Calculations on IrGe2 (Fm-3m) with HSE06 hybrid DFT yield a mean density of states in a window of roughly ±0.2 eV centred on EF of 0.353 states/eV per atom and an average vF of 8.914 10⁵ m/s.

Calculations on Fe2Rh8Zn2SnPb3 (I4/mmm) (-0.8% uniaxial strain along [001]) with DFT (PBEsol) yield a lattice parameter a of 5.963 Å, a c of 13.72 Å, a ρ_calc of 12.30 g/cc, a nearest-neighbor distance averaged over all atoms of 2.699 Å, a shortest Pb nearest-neighbour distance of 2.726 Å and a longest Pb–X distance (X = first-shell neighbor) of 2.981 Å.

Calculations on ScAuBrI₃ (P1, no. 1) with rVV10 yield a V/N of 38.2 Å3/atom.

Calculations on Hg₂Pb₃S₄Se (I4̄m2, no. 119) (at the lattice parameters of Cd₃Hg₂S₄Se) with r2SCAN meta-GGA (remark: doubtful) yield a CBM effective mass of 0.54 mₑ.

With CHGNet 0.3.0 (machine-learned potential), we obtain for H₄MnO₂Cl₂ (C2/m, no. 12) (uniaxially strained by +3% along [001]) (remark: not the ground state; doubtful: it relaxed to a cell whose proportions differ from the given one's by over 8%) a V/N of 14.5 Å3/atom. Experimentally, unstrained H4MnO2Cl2 (C2/m) has a volume of 13.22 Å³/atom (diffraction).

With DFT (PBEsol), we obtain for ZnTa₄In₅ intermetallic (P4/mmm, no. 123) a mean density of states in a window of roughly ±0.2 eV centred on EF of 0.563 states/eV per atom.

With AM05, we obtain for ZrK₂PoO₆ (Fm3̄m, no. 225) a calculated Eg of 0.00 eV.

Calculations on hcp Ru (P63/mmc) (+0.75% uniaxial strain along [11-20]) with DFT (PBEsol) yield a mean density of states in a window of roughly ±0.2 eV centred on EF of 0.794 states/eV per atom, an average vF of 6.561 10⁵ m/s, a strain energy of 1.173 meV per atom and a σ (uniaxial, tension positive) of 3.972 GPa.